Simulation summary

With SevenNet-0 (machine-learned potential), we obtain for As<sub>2</sub>Ga<sub>4</sub>GeSe (I-42m, tetragonal) (remark: without LO-TO splitting) a highest-frequency Γ mode without LO–TO splitting of 219 1/cm.

With HSE06, we obtain for Br<sub>2</sub>ClCsIn<sub>2</sub> (I4/mmm, tetragonal) (remark: without LO-TO splitting) a highest-frequency Γ mode without LO–TO splitting of 118 1/cm.

With PBEsol, we obtain for In2Au4PBi (I4/mmm) (remark: without LO-TO splitting) a highest-frequency Γ mode without LO–TO splitting of 247 1/cm.

Calculations on the strontium calcium thallium arsenide SrCa<sub>2</sub>Tl<sub>2</sub>As<sub>4</sub> (C2/m, monoclinic) (in the unit cell of SrCa<sub>2</sub>In<sub>2</sub>As<sub>4</sub>) with PBEsol (remark: without LO-TO splitting) yield a highest-frequency Γ mode without LO–TO splitting of 208 1/cm.

Calculations on the calcium osmium oxide Ca<sub>2</sub>OsO<sub>6</sub> (P-3, trigonal) (in the unit cell of Sr<sub>2</sub>OsO<sub>6</sub>) with PBEsol (remark: without LO-TO splitting) yield a highest-frequency Γ mode without LO–TO splitting of 786 1/cm.

Calculations on CaMgBi (I4/mmm) with BEEF-vdW (remark: without LO-TO splitting) yield a highest-frequency Γ mode without LO–TO splitting of 220 1/cm.

With PBEsol, we obtain for Co<sub>3</sub>GaAl<sub>2</sub> intermetallic (P4/mmm, tetragonal) (remark: without LO-TO splitting) a highest-frequency Γ mode without LO–TO splitting of 400 1/cm.

With HSE06, we obtain for the aluminum antimonide AlSb (P6<sub>3</sub>/mmc, hexagonal) (+1% isotropic strain within the (0001) plane) (remark: without LO-TO splitting) a highest-frequency Γ mode without LO–TO splitting of 304 1/cm. As measured, unstrained AlSb (F-43m) has a highest zone-centre phonon of 319 cm⁻¹ (infrared reststrahlen reflectivity).

With PBEsol+D3(BJ), we obtain for Cl<sub>6</sub>CsSb (R-3, rhombohedral) (remark: without LO-TO splitting) a highest-frequency Γ mode without LO–TO splitting of 329 1/cm.

With PBEsol, we obtain for GeO<sub>8</sub>Si<sub>2</sub>Sn (Cmm2, orthorhombic) (remark: without LO-TO splitting) a highest-frequency Γ mode without LO–TO splitting of 865 1/cm.

Calculations on the thallium scandium telluride TlScTe<sub>2</sub> (R3m, rhombohedral) with PBEsol (remark: without LO-TO splitting) yield a highest-frequency Γ mode without LO–TO splitting of 238 1/cm.

With HSE06, we obtain for Al<sub>4</sub>As<sub>2</sub>NP (I-4, tetragonal) (remark: without LO-TO splitting) a highest-frequency Γ mode without LO–TO splitting of 592 1/cm.

Calculations on stannite Cu<sub>2</sub>HgSe<sub>4</sub>Sn (I-42m, tetragonal) (+1.5% shear, axes [001] and [110]) with r2SCAN (remark: without LO-TO splitting) yield a highest-frequency Γ mode without LO–TO splitting of 229 1/cm.

Calculations on NbPdGa intermetallic (P6<sub>3</sub>/mmc, hexagonal) with SevenNet-0 (machine-learned potential) (remark: without LO-TO splitting) yield a highest-frequency Γ mode without LO–TO splitting of 200 1/cm.

Calculations on NbRh<sub>3</sub>Ga<sub>2</sub> intermetallic (P4/mmm, tetragonal) with r2SCAN (remark: without LO-TO splitting) yield a highest-frequency Γ mode without LO–TO splitting of 243 1/cm.

Calculations on shcherbinaite (O<sub>5</sub>V<sub>2</sub>) (+3% isotropic strain within the (100) plane) with r2SCAN+D3(BJ) (remark: without LO-TO splitting) yield a highest-frequency Γ mode without LO–TO splitting of 1052 1/cm. As measured, unstrained O5V2 (layered O5V2 (PDF 41-1426), Pmmn) has a highest zone-centre phonon of 996 cm⁻¹ (powder, operando Raman spectroscopy).